First-principles data

## SbTeI (C2/m, no. 12)
r2SCAN+D4 results
lattice constant a: 13.987 Å
lattice constant b: 4.263 Å
lattice constant c: 9.434 Å
cell angle β: 129.30 degrees
experimental value: a = 13.698, b = 4.229, c = 9.191 Å (monoclinic, single crystal, single-crystal XRD, on the paper's own axes)

## osmium germanide OsGe2 (C2/m, no. 12)
PBE0 results
lattice constant a: 8.983 Å
lattice constant b: 3.080 Å
lattice constant c: 7.691 Å
cell angle β: 119.22 degrees

## V4O7 (P-1)
revPBE+D3 results
lattice constant a: 5.498 Å
lattice constant b: 6.748 Å
lattice constant c: 6.993 Å
cell angle α: 64.55 degrees
cell angle β: 70.79 degrees
cell angle γ: 75.32 degrees
experimental value: a = 5.504 Å (four-circle X-ray diffraction, on the paper's own axes)

## GdAlO3 perovskite (Pnma, no. 62)
vdW-DF2 results
lattice constant a: 5.447 Å
lattice constant b: 7.618 Å
lattice constant c: 5.363 Å
experimental value: a = 5.305, b = 7.449, c = 5.254 Å (295 K, diffraction, on the paper's own axes)

## magnesium oxide MgO
rVV10 results
lattice constant a: 4.254 Å
experimental value: a = 4.2 Å (periclase, fully sintered)

## tetradymite-type Sb2Te2Se
LAK results
lattice constant a: 4.312 Å
lattice constant c: 32.013 Å
experimental value: a = 4.178, c = 29.896 Å (rhombohedral tetradymite, 300 K, hexagonal setting, powder XRD)

## tetragonal Heusler Rh2FeSn
rVV10 results
lattice constant a: 4.176 Å
lattice constant c: 7.143 Å
experimental value: a = 4.15, c = 6.912 Å (tetragonally distorted Heusler, 293 K)

## cesium bismuth telluride CsBi4Te6 (C2/m, no. 12)
HSE06+D3 results
lattice constant a: 50.925 Å
lattice constant b: 4.314 Å
lattice constant c: 14.219 Å
cell angle β: 101.41 degrees
experimental value: a = 51.92, b = 4.402, c = 14.512 Å (single crystal, 293 K, single-crystal X-ray diffraction, on the paper's own axes)